## ordered Sn₀.₅Ge₀.₅Se (Cmc2₁, orthorhombic)
PET-OMAD-S (machine-learned potential) results
volume: 24.5 Å³/atom

## CoNiSi4 (P4/mmm), 1 + 1 superlattice
GFN1-xTB (tight binding) results
volume: 14.2 Å³/atom

## HfTiO4 (Pmma), 2 + 2 superlattice
GGA-PBE results
volume: 12.9 Å³/atom

## AuTi (P3̄m1, trigonal), superlattice, 4/4 stacking
GGA-PBE results
volume: 17.7 Å³/atom
experimental value: AuTi (Pm-3m): volume 17.23 Å³/atom (diffraction)